First-principles data

formula, space group, case, method, remark, result, experiment
lithium rhodium sulfide LiRhS2, P-3m1, +1.5% [0001]/[1-100] shear strain, DFT-r2SCAN, -, static dielectric constant 16.7, -
silver tetracyanoborate, P-43m, -, DFT-PBEsol, -, lowest optical phonon at the zone centre (negative if imaginary) 54.85 cm⁻¹; mean electronic relative permittivity 2.632; long-wavelength refractive index (mean over directions) 1.622; birefringence (extraordinary less ordinary index) 0.000, -
RbMgBi intermetallic, P4/nmm, -, TPSS, -, formation energy -0.48 eV per atom, -
calcium aluminum arsenide Ca4AlAs, P4/mmm, -, DFT-PBEsol, -, volume 31.2 Å³ per atom, -
titanium iron cobalt silicide TiFeCoSi, F-43m, under biaxial strain of +0.75% in the (001) plane, DFT-r2SCAN, without LO-TO splitting, highest zone-center phonon 345 cm⁻¹, -
aluminium monotelluride, Fm-3m, -, vdW-DF-C09, without LO-TO splitting, highest zone-center phonon 149 cm⁻¹, -
Co3ZnAl2 intermetallic, P4/mmm, -, PET-OMat-S (machine-learned potential), -, bulk modulus 170 GPa, -
Rb2CrF5, P4/mmm, "+4.5% biaxial strain in the (001) plane, other dimensions held", DFT-PBEsol, -, "highest zone-centre vibration of the computed cell 597.9 cm⁻¹; largest spin moment on one atom 2.472 μB; energy relative to the unstrained cell 10.13 meV/atom; mean in-plane stress, positive in tension 1.765 GPa", -
Sc2Co3Ga intermetallic, R-3m, under an applied pressure of 2.5 GPa, CHGNet 0.3.0 (machine-learned potential), -, lowest optical phonon at the zone centre (negative if imaginary) 20.47 cm⁻¹, -
magnesium zinc oxide MgZnO2, Pmmn, -, TASK, -, calculated smallest direct gap 4.748 eV, "MgZnO2 (alloy, P63mc): band gap = 4.5 eV (film)"
SrScZn4 intermetallic, Pmmm, -, DFT-HSE06, -, formation energy -0.21 eV per atom, -
strontium hafnium lead oxide Sr3Hf2PbO9, P-3m1, -, TM, -, formation energy -2.91 eV per atom, -
Rb2ZrBr5I, I4mm, -, PET-MAD-S 1.6 (machine-learned potential), -, lowest optical phonon at the zone centre (negative if imaginary) -26.25 cm⁻¹, -
NbNi intermetallic, P21/m, -, PET-OMat-S (machine-learned potential), -, shear modulus (Hill average) 58.78 GPa; Young's modulus (Hill average) 159.3 GPa; Poisson's ratio (Hill average) 0.355; longitudinal speed of sound in a polycrystal 5.467 km/s; transverse speed of sound in a polycrystal 2.595 km/s; elastic Debye temperature 357.1 K, NbNi (amorphous): Young's modulus = 129.4 GPa
strontium diiodide, P-62m, -, DFT-r2SCAN, without LO-TO splitting, highest zone-center phonon 114 cm⁻¹, -
GaB4P4Sb, Imm2, -, DFT-r2SCAN, -, transverse speed of sound in a polycrystal 5.231 km/s; elastic Debye temperature 704.4 K, -
ScCu4Ga intermetallic, Cmmm, with the lattice vectors of YCu4Ga, DFT-HSE06, -, calculated band gap 0.00 eV, -
BaInAu2Zn intermetallic, I-4m2, -, DFT-r2SCAN, -, formation energy -0.58 eV per atom, -
palladium cobalt nickel germanide Pd2Co5NiGe4, Fmm2, -, DFT-r2SCAN, doubtful, shear modulus (Hill average) 38.73 GPa; Young's modulus (Hill average) 107.5 GPa; Poisson's ratio (Hill average) 0.387; longitudinal speed of sound in a polycrystal 4.826 km/s; transverse speed of sound in a polycrystal 2.071 km/s; elastic Debye temperature 295.4 K, -
CdSe, Fm-3m, at 2 GPa, DFT (LDA), -, calculated band gap 0.00 eV, "CdSe (phase not stated) at ambient pressure: band gap = 1.74 eV (bulk, direct)"
Tl3In2Cl2Br3, Cm, under biaxial strain of +2.4% in the (001) plane, DFT-PBEsol, without LO-TO splitting, highest zone-center phonon 123 cm⁻¹, -
potassium lanthanum thallium iodide KLaTl2I6, R3, -, r2SCAN+D3(BJ), doubtful: it includes the strain energy of another functional's geometry, formation energy -1.54 eV per atom, -
CdRuF6, R-3, -, DFT (LDA), -, magnetic moment 0.25 μB per atom, -
MgRuGa intermetallic, Cmcm, -, WC, -, density of states within about 0.2 eV of the Fermi level 0.473 states/eV per atom, -
rubidium potassium hydride Rb4KH5, R-3m, -, DFT (LDA), -, lowest optical phonon at the zone centre (negative if imaginary) 38.16 cm⁻¹, -
RbO2Cl, Cmcm, +3.6% [001]/[100] shear strain, DFT-PBEsol, -, energy relative to the unstrained cell 0.384 meV/atom; shear stress 0.177 GPa, -
tantalum iridium silicide TaIrSi, F-43m, -3% strain applied along the [111] axis, DFT-PBEsol, without LO-TO splitting, highest zone-center phonon 314 cm⁻¹, -
Cs3SeO4H, P-43m, -, mBEEF, -, volume 26.4 Å³ per atom, -
SiSn, P63mc, under biaxial strain of -1.5% in the (0001) plane, DFT (LDA), -, lowest optical phonon at the zone centre (negative if imaginary) 37.17 cm⁻¹, -
yttrium scandium indium nitride YScIn2N4, P4mm, under biaxial strain of -2% in the (001) plane, DFT-HSE06, -, "calculated smallest direct gap 1.645 eV; energy relative to the unstrained cell 10.28 meV/atom; mean in-plane stress, positive in tension -6.626 GPa", -
YAs2P, Pm, -, PET-OMat-S (machine-learned potential), -, shear modulus (Hill average) 44.54 GPa; Young's modulus (Hill average) 109.6 GPa; Poisson's ratio (Hill average) 0.230; longitudinal speed of sound in a polycrystal 4.917 km/s; transverse speed of sound in a polycrystal 2.910 km/s; elastic Debye temperature 346.3 K, -
yttrium(II) oxide, P63/mmc, -, LAK, -, volume 14.6 Å³ per atom, -